Crystal	Symmetry	Case	Theory	Remark	Result	experiment
NaAsCO	R3m	-	SevenNet-0 (machine-learned potential)	doubtful: it relaxed to a cell whose proportions differ from the given one's by over 8%; without LO-TO splitting	ω_max(Γ) 2098 cm^-1	-
LiMgPdSn	F-43m	-	DFT-r2SCAN	-	formation energy -0.59 eV atom⁻¹	-
β-W-type Nb3In	-	-	DFT-PBEsol	-	bulk modulus K 169 GPa	-
AlBN2	P-4m2	-	DFT-PBEsol	-	elastic tensor component C33 522.4 GPa; elastic tensor component C44 202.9 GPa; polycrystalline Poisson's ratio ν (Hill average) 0.224; theoretical Vickers hardness (Hv, empirical model) 27.56 GPa; longitudinal sound speed in the polycrystalline material 12.28 km s⁻¹; polycrystalline shear wave velocity 7.322 km s⁻¹	-
Hf2VCN2	P3m1	-	DFT (LDA)	-	DOS near EF (about ±0.2 eV) 0.391 states/eV per atom	-
B1 lithium chloride	-	P = 4 GPa	DFT-PBEsol	-	cell length a 4.924 Å; calculated density 2.358 g/cc; average nearest-neighbor distance ⟨dNN⟩ 2.462 Å; min. Li–1NN distance 2.462 Å; maximum first-shell bond length around lithium 2.462 Å; volume change -8.542 %	LiCl (rock-salt, Fm-3m) at ambient pressure: a = 5.14 Å (323 K, salt in PDMS foam, dry N2, partly dehydrated, in situ XRD), density 2.068 g/cm³ (298 K)
zinc-blende cadmium telluride	-	(110)-plane biaxial strain: -0.5%	DFT-PBEsol	-	mean atomic volume 34.2 Å³/atom	unstrained CdTe (F-43m): volume 34.01 Å³/atom (diffraction)
D022 TiAl3	I4/mmm	-	DFT-PBEsol	-	bulk modulus K 112 GPa	bulk modulus 105.6 GPa (tI8, polycrystal, average of single-crystal constants)